Ba3V2O3S4 (P63): theory against experiment

Volume. Calculations give 21.93 Å³/atom with r2SCAN+rVV10, 21.37 Å³/atom with PBEsol, 22.98 Å³/atom with CHGNet 0.3.0 (machine-learned potential), 22.51 Å³/atom with HSE06 and 22.36 Å³/atom with r2SCAN. Measurements give 22.12 Å³/atom (293 K, diffraction).

Lattice constant c. Calculations give 5.867 Å with PBEsol and 5.996 Å with r2SCAN. In the lab it is 5.931 Å (293 K, diffraction).

Lattice constant a. Calculations give 10.16 Å with r2SCAN and 10.04 Å with PBEsol. In the lab it is 10.166 Å (293 K, diffraction).